Calculated properties

crystal	space group	system	lab value	theory	remark	result
SrAl	-	thin film exposing the (11-20) face, around 9 angstroms thick, outermost aluminum swapped out for gallium	-	HSE	-	calculated energy gap 0.0 eV
Cd<sub>4</sub>Zn<sub>2</sub>Se<sub>5</sub>Te	Cm, No. 8	neutral hydrogen in an interstitial position, vs. pure elements, 36 atoms/cell	-	r²SCAN	-	E<sub>form</sub> 2.3 eV
Cu2P	Fm-3m	(111) surface, 15.6 Å film	-	r²SCAN	-	E<sub>surf</sub> 0.8 J/m2
Ca<sub>3</sub>Ga<sub>2</sub>Ge<sub>4</sub>	C2/m, No. 12	arsenic at the germanium position (next to 1 Ga and 2 Ge), 1 out of 12	-	rev-vdW-DF2	doubtful: it includes the strain energy of another functional's geometry	ΔE<sub>sub</sub> -0.2 eV
TiSiNbGe<sub>3</sub>	C2, No. 5	-	-	r²SCAN	-	enthalpy of formation -0.4 eV atom⁻¹
MgY2CrB	P4/mmm	-	-	r²SCAN	-	transverse sound velocity v<sub>t</sub> of the polycrystalline aggregate 3.156 km/s; Debye temperature derived from elastic moduli 370.2 K
ScCd<sub>3</sub>InO<sub>6</sub>	R3m, No. 160	lead at the indium position, 1 out of 4	-	HSE	doubtful	net spin magnetization integrated over the cell 0.500 μ_B; maximum spin magnetic moment on a single atom 0.134 μ_B
AgCd<sub>2</sub>AlO<sub>4</sub>	I-42m, No. 121	(100) surface plane, 7.6 Å thick film	-	r²SCAN	-	calculated energy gap 0.7 eV
CaAg<sub>5</sub>	F-43m, No. 216	-	-	GGA-PBEsol	-	density of states within about 0.4 eV of the Fermi energy 0.395 states/eV per atom
Ta<sub>2</sub>NbC<sub>3</sub>	P-3m1, No. 164	neutral vacancy on the carbon sublattice (site 3 of 3), vs. pure elements, 48 atoms/cell	-	HSE	doubtful: it includes the strain energy of another functional's geometry	E<sub>form</sub> 0.5 eV
IrRh<sub>4</sub>Al<sub>5</sub>	P4/mmm, No. 123	(101) surface plane, 11.7 Å thick film	-	HSE03	doubtful: it includes the strain energy of another functional's geometry	E<sub>surf</sub> 2.8 J/m2
ZrPd2Cu	Pmmn	Hf substituting for Zr, 1 in 8	-	HSE	-	density of states within about 0.4 eV of the Fermi energy 0.332 states/eV per atom
SrPd<sub>3</sub>Si	C2/m, No. 12	silver at the palladium position (12-fold site), 1 out of 18	-	r²SCAN	-	ΔE<sub>sub</sub> 0.9 eV
Fe<sub>2</sub>Co<sub>2</sub>PtNi	P-3m1, No. 164	(10-10) surface plane, 7.0 Å thick film	-	HSE	-	calculated energy gap 0.0 eV
Nb<sub>2</sub>WMoC<sub>4</sub>	P3m1, No. 156	-	-	GGA-PBEsol	without LO-TO splitting	highest phonon wavenumber at q = 0 (without LO–TO splitting) 722 cm⁻¹
Ba4PbAt4	C2/m	(001) surface, 10.6 Å film	-	TM	-	electron affinity 2.8 eV
AgCl	R3m, No. 160	-	AgCl (Fm-3m): formation enthalpy = -127.1 kJ/mol (298 K)	rev-vdW-DF2	doubtful: it includes the strain energy of another functional's geometry	enthalpy of formation -0.5 eV atom⁻¹
Mg<sub>3</sub>Cd<sub>2</sub>HgTe<sub>6</sub>	Cm, No. 8	neutral antisite mercury on the tellurium sublattice (site 5 of 6), vs. pure elements, 36 atoms/cell	-	GGA-PBEsol	-	E<sub>form</sub> 2.1 eV
HfPd<sub>6</sub>In	P4/mmm, No. 123	neutral antisite palladium on the hafnium sublattice, supercell of 32 atoms	-	HSE	-	density of states within about 0.4 eV of the Fermi energy 0.391 states/eV per atom
Cr3Si-type Nb<sub>3</sub>Pt	-	tungsten at the niobium position, 1 out of 24	-	HSE	doubtful: it includes the strain energy of another functional's geometry	ΔE<sub>sub</sub> 0.8 eV
Hf2NiSi2	P4/mbm	-	-	PET-OMat-S (machine-learned potential)	-	enthalpy of formation -0.8 eV atom⁻¹
Bi<sub>3</sub>Te<sub>4</sub>	-	iodine at the tellurium position (6-fold site) in a sheet, dopant: I, 25%	-	r2SCAN+D4	doubtful	density of states within about 0.4 eV of the Fermi energy 0.544 states/eV per atom
Rh3Cu7	C2/m	(100) surface, 12.9 Å film	-	SG4	doubtful	density of states within about 0.2 eV of the Fermi energy 1.081 states/eV per atom
ScPd<sub>2</sub>Ga	P6<sub>3</sub>/mmc, No. 194	-	-	GGA-PBEsol	-	stiffness matrix element C33 196.2 GPa; stiffness matrix element C44 31.59 GPa; Poisson's ratio (Voigt–Reuss–Hill average) 0.372; aggregate compressional wave velocity V<sub>P</sub> 4.801 km/s; transverse sound velocity v<sub>t</sub> of the polycrystalline aggregate 2.168 km/s; Debye temperature derived from elastic moduli 285.1 K
Au<sub>5</sub>Cu	P-62m, No. 189	(10-10) surface plane, 8.5 Å thick film	-	GGA-PBEsol	doubtful	density of states within about 0.2 eV of the Fermi energy 0.309 states/eV per atom
AsP3	Cm	sheet, 3 layers	-	r2SCAN+D3(BJ)	doubtful	electron affinity 4.9 eV
Zr<sub>3</sub>Ti<sub>4</sub>As<sub>4</sub>	Immm, No. 71	-	-	OFR2	-	density of states within about 0.4 eV of the Fermi energy 0.661 states/eV per atom
Cd<sub>2</sub>Hg<sub>2</sub>S<sub>2</sub>SeTe	Amm2, No. 38	-	-	GGA-PBEsol	-	calculated energy gap 0.0 eV
VTaC<sub>2</sub>	-	thin film exposing the (100) face, around 13 angstroms thick, outermost vanadium swapped out for tungsten	-	TM	-	density of states within about 0.2 eV of the Fermi energy 0.455 states/eV per atom
Li<sub>2</sub>O	Fm-3m, No. 225	-	band gap = 8.0 eV	HSE12	-	calculated widest gap in the density of states around E<sub>F</sub> 7.147 eV; calculated HOMO-LUMO gap 7.147 eV
Ge<sub>4</sub>Si<sub>3</sub>C<sub>3</sub>	Cm, No. 8	neutral vacancy on the silicon sublattice (next to 4 Ge), vs. pure elements, 30 atoms/cell	-	HSE	doubtful: it includes the strain energy of another functional's geometry	E<sub>form</sub> -0.7 eV
AgAu<sub>3</sub>Sn<sub>2</sub>Ti<sub>2</sub>Te<sub>8</sub>	C2, No. 5	-	-	GGA-PBEsol	-	mean atomic volume 32 Å³ per atom